Simulation summary

Calculations on PbZnSSe in P6₃mc, no. 186 (pressurized to 3 GPa) with r2SCAN+rVV10 yield an atomic volume of 23.8 Å³/atom.

Calculations on MgSnAsSb in R3m, no. 160 with SevenNet-l3i5 (machine-learned potential) (remark: without LO-TO splitting) yield a maximum zone-center phonon frequency (no LO-TO splitting) of 259 cm^-1.

With DFT-r2SCAN, we obtain for ordered Sc₀.₅Al₀.₅N in P4̄m2, no. 115 (remark: without LO-TO splitting) a maximum zone-center phonon frequency (no LO-TO splitting) of 669 cm^-1.

Calculations on AgHg₂InSe₄ in I4̄2m, no. 121 with LAK (remark: doubtful: it includes the strain energy of another functional's geometry) yield a heat of formation of -0.32 eV atom⁻¹.

With DFT-r2SCAN, we obtain for HfRuC in P6̄2m, no. 189 a theoretical density of 13.03 g cm⁻³, a mean nearest-neighbour (NN) spacing of 2.362 Å, a unit-cell edge length a of 6.281 Å, a lattice constant c of 3.263 Å and an avg. NN distance at the Hf site (11 neighbors) of 2.653 Å.

Calculations on Ag₂CdSiS₄ in Pmn2₁, no. 31 with DFT-r2SCAN yield a hole conductivity effective mass (directional harmonic mean) of 0.913 m0.

Calculations on ordered Ba₀.₅Ca₀.₅AuSb in P3̄m1, no. 164 with DFT-HSE06 yield an atomic volume of 28.2 Å³/atom.

Calculations on TiMoCu₂ in Imm2, no. 44 with DFT-r2SCAN yield an atomic volume of 13.8 Å³/atom.

Calculations on La4In2O in I4/mmm with DFT-PBEsol (remark: without LO-TO splitting) yield a maximum zone-center phonon frequency (no LO-TO splitting) of 343 cm^-1.

Calculations on Rb₂KTcO₄ in I4̄, no. 82 with MACE-MPA-0 (machine-learned potential) yield a heat of formation of -1.66 eV atom⁻¹.

Calculations on BaAu₂SiO₃Se in P1, no. 1 with DFT-PBEsol yield a compression modulus of 38 GPa.

With SevenNet-l3i5 (machine-learned potential), we obtain for CsLiSO4 in F-43m a compression modulus of 36 GPa.

Calculations on Ba₂RuInO₆ in Fm3̄m, no. 225 with DFT-r2SCAN (remark: not the ground state) yield a heat of formation of -2.21 eV atom⁻¹.

With DFT-r2SCAN, we obtain for zinc-blende CdS in F4̄3m, no. 216 (strained +4.5% in shear between [110] and [001]) a lowest zone-centre optic mode frequency (negative when imaginary) of 228.2 cm^-1.

With HSEsol, we obtain for BaMgPdCd in R3m, no. 160 a calculated band-gap energy of 0.00 eV.

Calculations on NbMoAl₁₀ in P312, no. 149 with PET-OMat-S (machine-learned potential) yield a compression modulus of 110 GPa.

With rVV10, we obtain for Pt5Se6Te4 in P3m1 an electronic DOS in a window of about ±0.4 eV centered on the Fermi energy of 0.369 states/eV per atom, a shear modulus (VRH average) of 31.37 GPa, a VRH Young's modulus of 79.95 GPa, an elastic tensor component C11 of 148.6 GPa, an elastic tensor component C12 of 52.57 GPa and an elastic tensor component C13 of 38.46 GPa.

With r2SCAN+D4, we obtain for SiO₂ in C2, no. 5 (-1.5% strain applied along the [100] axis) a calculated band-gap energy of 6.55 eV. When unstrained SiO2 (phase not stated) is measured, the band gap is 9.0 eV (300 K).

Calculations on FrYO₂ in P6₃/mmc, no. 194 with r2SCAN+D3(BJ)-ATM yield a static k value of 17.8.

With r2SCAN+rVV10, we obtain for GaSb in R3̄m, no. 166 (remark: doubtful: it includes the strain energy of another functional's geometry) a heat of formation of -0.12 eV atom⁻¹. Experimentally, GaSb (F-43m) has a formation enthalpy of -41.9 kJ/mol.

Calculations on TiNbAl in Imm2 with DFT-r2SCAN yield a unit-cell edge length a of 3.010 Å, a unit-cell parameter b of 3.753 Å, a lattice constant c of 8.984 Å, a theoretical density of 5.490 g cm⁻³ and a mean nearest-neighbour (NN) spacing of 2.826 Å.

With DFT-HSE06, we obtain for InPO₂ in R3̄m, no. 166 a calculated band-gap energy of 0.00 eV.

With AM05, we obtain for half-Heusler TiIrSb in F4̄3m, no. 216 a static k value of 25.8.

Calculations on Cu₃As in Pm3̄m, no. 221 with optB88-vdW yield an atomic volume of 24.5 Å³/atom. Measurements on Cu3As (P-3c1) find a volume of 13.48 Å³/atom (diffraction).

With SevenNet-0+D3(BJ) (machine-learned potential), we obtain for Ca2InSbO6 in C2/m a heat of formation of -2.32 eV atom⁻¹.

With DFT-HSE06, we obtain for Pd₂AgZn in Fm3̄m, no. 225 (pressurized to 8 GPa) an atomic volume of 14.5 Å³/atom.

With DFT-HSE06, we obtain for Li₂BaHfO₄ in I4̄2m, no. 121 (constrained to the Li₂BaTiO₄ lattice) a lowest zone-centre optic mode frequency (negative when imaginary) of 136.3 cm^-1.

Calculations on YPtAuAg in I-4m2 (+1% uniaxial strain along [001]) with r2SCAN+rVV10 yield an atomic volume of 18.4 Å³/atom.

With r2SCAN-L, we obtain for Ti3AuN2 in P63/mmc an electronic DOS in a window of about ±0.4 eV centered on the Fermi energy of 0.588 states/eV per atom.

With BEEF-vdW, we obtain for Al₄NP₂Bi in P4̄m2, no. 115 a lowest zone-centre optic mode frequency (negative when imaginary) of 45.71 cm^-1.

With DFT-r2SCAN, we obtain for Hf₂VMo₂ in R3̄m, no. 166 a lowest zone-centre optic mode frequency (negative when imaginary) of 119.8 cm^-1.

Calculations on cubic perovskite SrFeO₃ in Pm3̄m, no. 221 (+4.5% strain applied along the [001] axis) with r2SCAN+rVV10 yield an atomic volume of 11.4 Å³/atom.